{"formula": "LiScNiGe", "sg": "F-43m", "xc": "MACE-MPA-0+D3(BJ) (machine-learned potential)", "polycrystalline shear modulus in the Voigt-Reuss-Hill approximation [GPa]": 85.16, "E_Hill [GPa]": 206.6, "elastic tensor component C11 [GPa]": 197.5, "elastic tensor component C12 [GPa]": 81.01, "elastic tensor component C44 [GPa]": 109.9, "VRH Poisson's ratio": 0.213}
{"formula": "TaNiSb", "sg": "P63/mmc", "xc": "r2SCAN+rVV10", "cell volume per atom [Å³ per atom]": 16.0}
{"formula": "half-Heusler TiIrSb", "sg": "F4̄3m", "case": "-2.4% uniaxial deformation along [110]", "xc": "PBEsol", "calculated E_g [eV]": 0.66, "experiment": "unstrained TiIrSb (F-43m): optical gap = 2.4 eV (diffuse reflectance)"}
{"formula": "Cu₂SiO₄", "sg": "I4̄2d", "case": "biaxially strained by +1.6% in the (001) plane", "xc": "WC", "DOS within ~0.4 eV of E_F [states/eV per atom]": 0.981, "spin polarization ratio near the Fermi energy [%]": -1.41, "maximum local spin moment [Bohr magnetons]": 0.019}
{"formula": "B₄N₂PAs", "sg": "R3m", "case": "-1.5% uniaxial deformation along [0001]", "xc": "PBEsol", "cell volume per atom [Å³ per atom]": 9.0}
{"formula": "La2Rh4CoNiB2", "sg": "I4/mmm", "xc": "PBEsol", "elastic tensor component C13 [GPa]": 110.3, "elastic tensor component C33 [GPa]": 285.3, "elastic tensor component C44 [GPa]": 52.51, "maximum local spin moment [Bohr magnetons]": 0.457, "VRH Poisson's ratio": 0.332, "polycrystalline longitudinal sound velocity [km s⁻¹]": 5.260}
{"formula": "In₂SSe₂", "sg": "I4₁md", "xc": "HISS", "calculated E_g [eV]": 2.71}
{"formula": "K₃AgCl₄", "sg": "Cmmm", "xc": "MACE-MPA-0 (machine-learned potential)", "remark": "doubtful: it relaxed to a cell whose proportions differ from the given one's by over 8%", "polycrystalline shear modulus in the Voigt-Reuss-Hill approximation [GPa]": 7.78, "E_Hill [GPa]": 19.78, "VRH Poisson's ratio": 0.271, "polycrystalline longitudinal sound velocity [km s⁻¹]": 3.189, "polycrystalline shear wave velocity [km s⁻¹]": 1.788, "Debye temperature Θ_D from the average sound velocity [K]": 188.0}